formula, space group, case, expt., method, remark, volume [Å^3/atom]
Ti4As5, I4/m, -, -, PET-OMat-S (machine-learned potential), -, 19
SrLaAg2Ge2, P-3m1, -, -, vdW-DF-cx, doubtful: it relaxed to a cell whose proportions differ from the given one's by over 8%, 24
GaAl5PAs5, No. 156, -, -, SCAN, -, 22
cubic diamond (C), -, under biaxial strain of -3% in the (110) plane, "unstrained C (Fd-3m): volume 5.67 Å³/atom (323 K, diffraction)", r2SCAN, -, 5